Simulation summary

KNbSe3 in #160
functional: DFT (PBEsol)
remark: without LO-TO splitting
ω_max(Γ): 243 cm⁻¹

WAg in #221, under an applied pressure of 2 GPa
functional: EAM (force field)
remark: without LO-TO splitting
ω_max(Γ): 195 cm⁻¹

Mg2PBr in P3m1
functional: SevenNet-l3i5 (machine-learned potential)
remark: without LO-TO splitting
ω_max(Γ): 295 cm⁻¹

Co2Ni3Si10 in #166
functional: MACE-MPA-0 (machine-learned potential)
remark: without LO-TO splitting
ω_max(Γ): 355 cm⁻¹

GaS, sheet
functional: PET-OMAD-S (machine-learned potential)
remark: without LO-TO splitting
ω_max(Γ): 356 cm⁻¹

ScGaO3 in R32, on the lattice of ScAlO3
functional: SevenNet-l3i5 (machine-learned potential)
remark: without LO-TO splitting
ω_max(Γ): 688 cm⁻¹

zinc-blende cadmium selenide in #216, under an applied pressure of 4 GPa
functional: DFT (PBEsol)
remark: without LO-TO splitting
ω_max(Γ): 187 cm⁻¹
expt.: CdSe (zincblende, F-43m) at ambient pressure: zone-centre TO phonon 169 cm⁻¹ (300 K)

wurtzite gallium nitride in #186
functional: GFN1-xTB (tight binding)
remark: without LO-TO splitting
ω_max(Γ): 461 cm⁻¹
expt.: highest zone-centre phonon 692 cm⁻¹ (300 K, inelastic x-ray scattering)

ordered ZnSe0.5Te0.5 in #160
functional: Stillinger-Weber (force field)
remark: without LO-TO splitting
ω_max(Γ): 314 cm⁻¹

ordered Cs0.5Rb0.5MgI3 in #187
functional: PET-MAD-S 1.6+D3(BJ) (machine-learned potential)
remark: without LO-TO splitting
ω_max(Γ): 283 cm⁻¹

copper aluminum ditelluride in #156, (0001) in-plane biaxial strain of -3%, no out-of-plane cell relaxation
functional: DFT (PBEsol)
remark: without LO-TO splitting
ω_max(Γ): 369 cm⁻¹

ScInO3 in #155
functional: SevenNet-0 (machine-learned potential)
remark: without LO-TO splitting
ω_max(Γ): 586 cm⁻¹